Simulation summary

crystal & space group & system & method & remark & volume per atom [Å³/atom] & experiment \\
\hline
BaCa & Pm-3m & - & DFT-LDA & - & 46.2 & - \\
lonsdaleite Si & - & - & PET-OMat-S (machine-learned potential) & - & 20.4 & Si (Fd-3m): volume = 20.02 Å³/atom (298 K, diffraction) \\
Ni5SbTe2 & I4/mmm & at 2 GPa & DFT-LDA & - & 15.5 & - \\
Ga3BN3P & P3m1 & - & r2SCAN meta-GGA & - & 11.6 & - \\
BiSbSe$_3$ & No. 11 & - & PET-OMat-S (machine-learned potential) & - & 31.6 & - \\
Au$_2$CuSb$_2$Sn & No. 160 & - & r2SCAN meta-GGA & doubtful: it relaxed to a cell whose proportions differ from the given one's by over 8% & 24.3 & - \\
KNa2CaH5 & Immm & - & r2SCAN meta-GGA & - & 17.1 & - \\
InGa$_5$B$_2$Sb$_8$ & No. 160 & -2% uniaxial strain parallel to [11$\bar{2}$0] & HISS & - & 26.0 & - \\
marcasite-type FeSe$_2$ & - & under an applied pressure of 2 GPa & DFT-LDA & - & 15.3 & FeSe2 (Pnnm) at ambient pressure: volume = 16.52 Å³/atom (198 K, diffraction) \\
TlBiS$_2$ & No. 166 & - & AM05 & - & 26.8 & volume = 26.59 Å³/atom (295 K, diffraction) \\
SrTiPd2Al & I-4m2 & - & r2SCAN meta-GGA & - & 20.5 & - \\
TiAl3-type Pd$_3$In & No. 139 & +0.75% uniaxial strain parallel to [110] & DFT (PBEsol) & - & 15.7 & - \\
InAl$_2$N$_3$ & No. 156 & +1% uniaxial strain parallel to [0001] & r2SCAN meta-GGA & - & 12.1 & - \\
MgAlGaSnAs$_4$ & No. 82 & - & DFT (PBEsol) & - & 25.0 & - \\
ordered Cd$_{0.8}$Mg$_{0.2}$Te & No. 119 & - & PET-OMAD-S (machine-learned potential) & - & 34.1 & - \\
FeNi$_3$Al$_4$ & No. 123 & - & SCAN+rVV10 & - & 11.5 & - \\
ordered Sc$_{0.75}$Ga$_{0.25}$N & No. 65 & biaxial ε$_∥$ = -1.5%, (010) plane & SOGGA & - & 10.6 & - \\
Hf2CO & P4/nmm & - & SevenNet-0 (machine-learned potential) & - & 12.1 & - \\
VRu$_2$Zn & No. 225 & under an applied pressure of 10 GPa & r2SCAN meta-GGA & - & 12.8 & - \\
MgZn$_3$S$_2$Se$_2$ & No. 166 & - & HISS & - & 17.8 & - \\
RuB & No. 187 & biaxial ε$_∥$ = +3.6%, (11$\bar{2}$0) plane & LAK & - & 10.9 & - \\
A15 V$_3$Al & - & -0.75% uniaxial strain parallel to [110] & r2SCAN meta-GGA & - & 13.7 & - \\
KCdAs & No. 129 & - & PET-MAD-S 1.6 (machine-learned potential) & - & 27.5 & - \\
MnWPt$_{10}$ & No. 12 & - & r2SCAN meta-GGA & not the ground state & 15.2 & - \\